Q: What does r²SCAN+SOC give for KCuTe (space group P6_3/mmc)?
A: The cell volume per atom is 28.7 Å3/atom.
Measurements on it find a volume of 28.57 Å³/atom (diffraction).

Task: estimate the DFT-PBEsol result for ordered Hf0.5Ti0.5WO4 (space group Immm).
Answer: cell volume per atom 11.2 Å3/atom

Task: estimate the rev-vdW-DF2 result for hexagonal boron nitride.
Answer: cell volume per atom 8.9 Å3/atom
Experimentally, it has a volume of 9.04 Å³/atom (diffraction).

Task: estimate the PET-OMat-S (machine-learned potential) result for TaRh4 (space group I4/mmm).
Answer: cell volume per atom 14.8 Å3/atom

Task: estimate the HSE03 result for MgLu2B6 (space group P6/mmm).
Answer: cell volume per atom 10.7 Å3/atom

Q: What does SOGGA give for stannite Cu2HgSnS4?
A: The cell volume per atom is 20.6 Å3/atom.

Task: estimate the r²SCAN+D3(BJ) result for strontium pyroniobate (space group C2/m).
Answer: cell volume per atom 17.7 Å3/atom
In experiments on Sr2Nb2O7 (Cmc21), the volume is 13.58 Å³/atom (diffraction).

Q: What does PET-OMat-S (machine-learned potential) give for SrFeCoSi2 (space group I-4m2)?
A: The cell volume per atom is 16.9 Å3/atom.

Q: What does r²SCAN+D3(BJ) give for TiSn2S6 (space group P-31m)?
A: The cell volume per atom is 22.0 Å3/atom.

Q: What does DFT-HSE06 give for AgAlSiTeSe3 (space group P1)?
A: The cell volume per atom is 26.5 Å3/atom.

Task: estimate the PET-OMAD-S (machine-learned potential) result for BaSi2 (space group Cmmm).
Answer: cell volume per atom 24.4 Å3/atom
Measurements on BaSi2 (P-3m1) find a volume of 25.20 Å³/atom (diffraction).

Task: estimate the DFT-PBEsol result for Ta2V4RhNi (space group Pm).
Answer: cell volume per atom 14.0 Å3/atom

Q: What does WC give for BaSr2Au3O6 (space group C2/m)?
A: The cell volume per atom is 20.3 Å3/atom.

Q: What does rVV10 give for Hf6In2N (space group P-3m1)?
A: The cell volume per atom is 20.0 Å3/atom.

Q: What does PET-MAD-S 1.6 (machine-learned potential) give for ordered KHf0.5Ti0.5S2 (space group P2/m)?
A: The cell volume per atom is 21.3 Å3/atom.

Q: What does PET-OMAD-S+D3(BJ) (machine-learned potential) give for Ba2GeBi2 (space group C2/m)?
A: The cell volume per atom is 33.9 Å3/atom.